First-principles data

Calculations on an atomically thin sheet of GaSbSeTe2 with PBE (remark: without LO-TO splitting) yield a highest zone-center phonon of 250 cm⁻¹.
Calculations on Cd4SeSTe2 (Pm) (-1.2% biaxial strain in the (001) plane) with r²SCAN yield a volume of 30.7 Å³ per atom.
Experimentally, SiO2 (P3221) has a volume of 12.57 Å³/atom (diffraction). Calculations on alpha-quartz silicon(IV) oxide with Vashishta (force field) yield a volume of 12.6 Å³ per atom.
With PBEsol, we obtain for rhombohedral ZrSi2N4 (R3m, no. 160) a density of 4.654 g/cm³, a mean distance to the nearest neighbour of 1.858 Å, a lattice constant a of 5.724 Å, a lattice constant c of 15.35 Å and a mean distance from the Zr site to its first shell of neighbours of 2.110 Å.
Calculations on orthorhombic FePtNi2 (Pmma, no. 51) ((100) in-plane biaxial strain of -1.5%) with PBEsol yield a density of states within about 0.2 eV of the Fermi level of 0.788 states/eV per atom, a spin polarisation near the Fermi level of -55.96 %, a largest spin moment on one atom of 2.948 μB, an energy relative to the unstrained cell of 7.519 meV/atom and a mean in-plane stress, positive in tension of -6.525 GPa.
Calculations on Mn2Co2N (P4/mmm) with r²SCAN yield a density of states within about 0.2 eV of the Fermi level of 0.624 states/eV per atom, a spin polarisation near the Fermi level of -10.16 % and a largest spin moment on one atom of 3.114 μB.
Calculations on Cs4Mg3MnF12 (R-3m) with PBE+U yield a lattice constant a of 6.255 Å and a lattice constant c of 29.98 Å.
Calculations on hexagonal MoVSe4 (P-6m2, no. 187) with WC (remark: doubtful: it includes the strain energy of another functional's geometry) yield a formation energy of -0.71 eV per atom.
Calculations on TiCoBi (F-43m) with PBEsol yield an elastic constant C44 of 50.62 GPa, a Poisson's ratio (Hill average) of 0.307, a longitudinal speed of sound in a polycrystal of 4.727 km/s, a transverse speed of sound in a polycrystal of 2.494 km/s and an elastic Debye temperature of 319.5 K.
Calculations on an atomically thin sheet of Sb4SeTe5 with PBE (remark: without LO-TO splitting) yield a highest zone-center phonon of 175 cm⁻¹.
With r²SCAN, we obtain for trigonal YGaN2 (P3m1, no. 156) (at the lattice parameters of InGaN2) a theoretical smallest direct gap of 2.312 eV.
With PBEsol, we obtain for NiAs-type SnCu (-4.5% uniaxial strain parallel to [0001]) (remark: without LO-TO splitting) a highest zone-center phonon of 296 cm⁻¹.